{"formula": "Cu1 Ge4 Ir1", "sg": "#140", "xc": "DFT (r2SCAN)", "cell volume per atom [Å^3/atom]": 15.9}
{"formula": "RbAl(SeO3)(SeO4)", "sg": "R-3m", "xc": "DFT (r2SCAN)", "cell volume per atom [Å^3/atom]": 15.2}
{"formula": "Ag1 Pd2 Y1", "sg": "#225", "xc": "DFT (r2SCAN)", "cell volume per atom [Å^3/atom]": 18.4}
{"formula": "Ta12O29(PO4)", "sg": "C2", "xc": "DFT (r2SCAN)", "cell volume per atom [Å^3/atom]": 13.6}
{"formula": "Ba3ZnO", "sg": "Pm-3m", "xc": "r2SCAN+rVV10", "cell volume per atom [Å^3/atom]": 32.0}
{"formula": "Ca1 Ce3 P4", "sg": "#65", "xc": "DFT (r2SCAN)", "cell volume per atom [Å^3/atom]": 25.5}
{"formula": "Mg1 Pd12 Zr3", "sg": "#123", "xc": "DFT (r2SCAN)", "cell volume per atom [Å^3/atom]": 15.8}
{"formula": "Ag2BiO3", "sg": "Pnn2", "xc": "DFT (r2SCAN)", "cell volume per atom [Å^3/atom]": 15.2, "experiment": "volume 15.10 Å³/atom (diffraction)"}